Calculated properties

DSH+SOC predicts that YTaN$_2$O in Ima2, No. 46 has a computed smallest direct gap of 2.524 eV. In the lab, YTaN2O (alloy, Pnma) shows a band gap of 2.1 eV (diffuse reflectance).
HSE06+D3 gives IrSF in P3m1, No. 156 a computed smallest direct gap of 3.255 eV.
DFT (r2SCAN) gives Li$_4$CuNCl$_2$ in Immm, No. 71 a computed smallest direct gap of 1.490 eV.
DFT (r2SCAN) gives KCsMg$_2$P$_2$ in P4mm, No. 99 a computed smallest direct gap of 1.989 eV.
DFT (r2SCAN) gives Ag2Al2STeSe2 in #5 (biaxially strained by +0.5% in the (001) plane) a computed smallest direct gap of 1.810 eV.
QSGW gives B3 beryllium sulphide (+1% biaxial strain in the (110) plane) a computed smallest direct gap of 7.623 eV.
DFT (LDA) gives FrCsAt$_2$ in P4/mmm, No. 123 a computed smallest direct gap of 2.408 eV.
SCAN+rVV10 gives NaCaCdAs in F$\bar{4}$3m, No. 216 (remark: doubtful: the gap is so narrow that the bands may be crossed or inverted) a computed smallest direct gap of 0.130 eV.
HSE06+D3 predicts that CO2 in P42/mnm (at 2 GPa) has a computed smallest direct gap of 9.039 eV.
RS-DDH gives ScSbO4 in Cmmm (+0.8% uniaxial strain along [010]) a computed smallest direct gap of 3.881 eV.
rSCAN gives GaAlBP$_3$ in P3m1, No. 156 a computed smallest direct gap of 1.312 eV.
DFT-PBEsol gives ZnInGaSe$_2$STe in P1, No. 1 a computed smallest direct gap of 1.121 eV.
hybrid DFT (HSE06) predicts that 15R-zinc(II) sulfide has a computed smallest direct gap of 3.452 eV. As measured, ZnS (β, zincblende, F-43m) has a band gap of 3.84 eV.
hybrid DFT (HSE06) gives Al$_2$Se$_5$ in I4/m, No. 87 (-2% uniaxial strain along [100]) a computed smallest direct gap of 2.499 eV.
HISS gives monoclinic aluminium niobate a computed smallest direct gap of 6.177 eV.
hybrid DFT (HSE06) predicts that Mg2Zn3S4Se in R3m has a computed smallest direct gap of 2.871 eV.
CAM-B3LYP gives monoclinic silver(I) carbonate (at 10 GPa) a computed smallest direct gap of 6.118 eV.
r2SCAN+D4+SOC gives AlClBr$_2$ in P1, No. 1 a computed smallest direct gap of 4.599 eV.
hybrid DFT (HSE06) gives otavite (CdCO3) in R-3c (at 4.5 GPa) a computed smallest direct gap of 5.505 eV.
GLLB-SC gives barium zinc oxide in Cmcm, No. 63 (-1% biaxial strain in the (001) plane) a computed smallest direct gap of 4.575 eV.
HISS gives MgCdSi2P4 in I-4 a computed smallest direct gap of 2.386 eV, a hole mass (harmonic mean over directions) of 0.372 m_e, a shear modulus (Hill average) of 44.52 GPa, a Young's modulus (Hill average) of 114.2 GPa, an elastic constant C11 of 137.4 GPa and an elastic constant C12 of 61.32 GPa.
hybrid DFT (HSE06) gives chalcopyrite zinc silicon diphosphide (-1% biaxial strain in the (100) plane) a computed smallest direct gap of 1.905 eV. In experiments on unstrained ZnSiP2 (I-42d), the smallest direct gap is 2.96 eV (298 K).
hybrid DFT (HSE06) predicts that AlIn$_3$Si$_2$S$_2$ in C2, No. 5 has a computed smallest direct gap of 1.603 eV.
hybrid DFT (HSE06) predicts that AlBN$_2$ in Pmn2$_1$, No. 31 (-1% biaxial strain in the (001) plane) has a computed smallest direct gap of 6.215 eV.
DD-RSH-CAM predicts that calcium hafnium oxide in Imma, No. 74 has a computed smallest direct gap of 6.948 eV.
HSE12 gives BeHg$_3$TeS$_3$ in R3m, No. 160 a computed smallest direct gap of 1.554 eV.
HISS+SOC predicts that MgSbO3 in R-3 has a computed smallest direct gap of 3.819 eV.
hybrid DFT (HSE06) predicts that CsRbCaBr4 in I4mm has a computed smallest direct gap of 5.537 eV.
AK13 predicts that K$_2$Ag$_2$ZrSe$_4$ in C2/m, No. 12 has a computed smallest direct gap of 0.613 eV.
DFT (r2SCAN) predicts that HgAlSF in P3m1, No. 156 has a computed smallest direct gap of 2.002 eV.
HISS predicts that Lu2C3N6 in R32 (+1.5% biaxial strain in the (10-10) plane) has a computed smallest direct gap of 5.519 eV.
SCAN0 predicts that ScSeF in P4/nmm, No. 129 has a computed smallest direct gap of 2.347 eV.